Simulation summary

Formula, Symmetry, Case, observed, Theory, Result
Hg2Zn4TeSSe4, C2, -, -, HISS, average volume per atom 24.9 Å³/atom
PtAl4Sn, "P4/mmm, No. 123", -, -, hybrid DFT (HSE06), elastic tensor component C33 139.2 GPa; elastic tensor component C44 46.31 GPa; ν_VRH 0.313; polycrystalline P-wave velocity 4.963 km s⁻¹; aggregate shear-wave velocity VS 2.587 km s⁻¹; ΘD (elastic) 318.9 K
Na2YSbS4, "P2/m, No. 10", -, -, DFT (PBEsol), average volume per atom 22.3 Å³/atom
cubic antiperovskite Ca3GeO, Pm-3m, "+1.5% uniaxial strain along [001], other dimensions held", -, hybrid DFT (HSE06), nearest-neighbor distance averaged over all atoms 2.561 Å; d_min(O–first shell) 2.358 Å; longest O–neighbour distance in the first coordination sphere 2.394 Å
In6BiSb2Te2Se, C2/m, -, -, GAM, average volume per atom 32.8 Å³/atom
Ag3TiF7, "R3m, No. 160", -, -, DFT (r2SCAN), average volume per atom 13.2 Å³/atom
silver indium telluride, "P-4m2, No. 115", -, AgInTe2 (I-42d): volume 33.02 Å³/atom (diffraction), DFT (PBEsol), average volume per atom 33.0 Å³/atom
HfTiNi6, "P-6m2, No. 187", -, -, DFT (PBEsol), bulk modulus 208 GPa